DFT (r2SCAN) run on orthorhombic Ni3ScB2 (space group Imma, no. 74) finished: mean atomic volume = 10.2 Å³/atom
r2SCAN+rVV10 run on monoclinic Ca3C2H2(CN2) (space group Cm, no. 8) finished: mean atomic volume = 14.4 Å³/atom
DFT (r2SCAN) run on rhombohedral In2Zn3O6 (space group R3m, no. 160) finished: mean atomic volume = 12.7 Å³/atom
hybrid DFT (HSE06) run on orthorhombic NbTl3O4 (space group Imm2, no. 44) finished: mean atomic volume = 22.6 Å³/atom
DFT (r2SCAN) run on cubic BiNiLa (space group F-43m, no. 216) finished: mean atomic volume = 25.1 Å³/atom
r2SCAN+rVV10 run on orthorhombic CuCsO (space group Cmcm, no. 63) finished: mean atomic volume = 24.8 Å³/atom; vs measured: volume 25.60 Å³/atom (diffraction)
DFT (PBEsol) run on cubic AlIr2Mg (space group Fm-3m, no. 225) finished: mean atomic volume = 13.8 Å³/atom
DFT (r2SCAN) run on BiTe (space group P-3m1) finished: mean atomic volume = 36.2 Å³/atom; vs measured: volume 33.94 Å³/atom (diffraction)
r2SCAN+rVV10 run on ThTe5 (space group P4/mcc) finished: mean atomic volume = 35.6 Å³/atom
DFT (r2SCAN) run on monoclinic TiY2SiO7 (space group P2_1, no. 4) finished: mean atomic volume = 13.7 Å³/atom
DFT (r2SCAN) run on monoclinic Nb16Ac2Ba5O40 (space group P2/m, no. 10) finished: mean atomic volume = 13.8 Å³/atom
DFT (r2SCAN) run on BaPd2AuP (space group P4/nmm) finished: mean atomic volume = 20.6 Å³/atom
DFT (r2SCAN) run on tetragonal PbHgTaSb (space group P4/nmm, no. 129) finished: mean atomic volume = 27.4 Å³/atom
DFT (PBEsol) run on trigonal SnPd3Mg3Sb2 (space group P3m1, no. 156) finished: mean atomic volume = 20.5 Å³/atom
DFT (r2SCAN) run on orthorhombic MgGe2 (space group Cmcm, no. 63) finished: mean atomic volume = 19.3 Å³/atom
DFT (PBEsol) run on triclinic NaK5C6O18 (space group P1, no. 1) finished: mean atomic volume = 15.2 Å³/atom
r2SCAN+rVV10 run on rhombohedral lead zirconate (space group R3c, no. 161) finished: mean atomic volume = 14.3 Å³/atom; vs measured: PbZrO3 (Pbam): volume 14.25 Å³/atom (300 K, diffraction)
r2SCAN+rVV10 run on Ag2GaSe2I (space group Cc) finished: mean atomic volume = 27.7 Å³/atom
PBE0 run on trigonal potassium hexafluorostannate (K2SnF6) (space group P-31c, no. 163) finished: mean atomic volume = 19.3 Å³/atom
hybrid DFT (HSE06) run on rhombohedral Ti3Mg2B2O4 (space group R-3m, no. 166) finished: mean atomic volume = 9.3 Å³/atom
r2SCAN+rVV10 run on monoclinic CdGe5Te6 (space group Cm, no. 8) finished: mean atomic volume = 27.3 Å³/atom
DFT (r2SCAN) run on monoclinic barium squarate (BaC4O4) (space group C2/m, no. 12) finished: mean atomic volume = 14.5 Å³/atom; vs measured: BaC4O4 (I4/mcm): volume 13.94 Å³/atom (diffraction)
r2SCAN+rVV10 run on monoclinic BiBaPo2Te (space group P2_1/m, no. 11), spin-unpolarized finished: mean atomic volume = 37.8 Å³/atom
DFT (r2SCAN) run on LuTaO4 (space group I41/amd) finished: mean atomic volume = 14.1 Å³/atom; vs measured: LuTaO4 (P2/c): volume 11.92 Å³/atom (diffraction)